Computed values

crystal	space group	case	expt.	method	remark	volume [Å^3/atom]
Ta7WC6Si2	Cm	[001] axis strained uniaxially by -0.8%	-	MACE-MPA-0 (machine-learned potential)	-	13
SnSiO4	Pmma	under 1.5 GPa pressure	-	PET-MAD-S 1.6 (machine-learned potential)	-	22
rock salt HfN	Fm-3m	-2.4% isotropic strain within the (001) plane	unstrained HfN (Fm-3m): volume = 11.53 Å³/atom (diffraction)	GGA-PBEsol	-	11
Cr2MnAs	I-4	-	-	GGA-PBE	-	13
NbP	I41md	+0.5% biaxial strain in the (100) plane	-	GGA-PBEsol	-	16
SnC2O6	C2	-	-	CHGNet 0.3.0 (machine-learned potential)	-	11
SnHgSeTe	Pmm2	[010] axis strained uniaxially by +4.5%	-	r²SCAN	-	29
δ′-Ti2N	-	+1.5% isotropic strain within the (001) plane	unstrained Ti2N (I41/amd): volume = 12.58 Å³/atom (diffraction)	AM05	-	13
rubidium lanthanum copper oxide (RbLaCuO3)	Imm2	under 8 GPa pressure	-	PW91	-	15
barium niobium titanium oxide (Ba2NbTiO6)	P4/mmm	-1% isotropic strain within the (110) plane	-	GGA-PBEsol	-	13
Fe3CoPt3Ni5 intermetallic	Pmm2	-	-	GGA-PBEsol	-	12
AuZn3 intermetallic	R-3m	-	AuZn3 (Pm-3n): volume = 15.43 Å³/atom (diffraction)	GGA-PBE	-	16
Sr2ZrTiO6	Pmm2	-	-	GGA-PBEsol	-	13
In3Ag5O4	Pm	-	-	GGA-PBEsol	-	17
BaLiTeF	P4/nmm	-2.4% isotropic strain within the (110) plane	-	r²SCAN	-	24
PtWSe4	P2/m	at 1 GPa	-	optB88-vdW	-	22
Cr2VWMn4 intermetallic	R-3m	-	-	GGA-PBEsol	-	12
TaNi3GeSi3	Pm	-	-	MACE-MPA-0 (machine-learned potential)	doubtful: it relaxed to a cell whose proportions differ from the given one's by over 8%	14
PdAuAg6 intermetallic	P4/mmm	-0.8% isotropic strain within the (001) plane	-	MACE-MPA-0 (machine-learned potential)	-	17
TiTaGeSi3	C2	-	-	GGA-PBE	-	15
indium gallium antimonide (In2GaSb3)	I-4m2	+1% isotropic strain within the (001) plane	-	GGA-PBE	-	35
Ti3Co3GeSi2	P-6	-	-	LDA	-	12
palladium chromium oxide (PdCrO2)	C2/m	-	-	SevenNet-l3i5 (machine-learned potential)	-	12
InGaBi2 intermetallic	P3m1	-	-	r²SCAN	-	35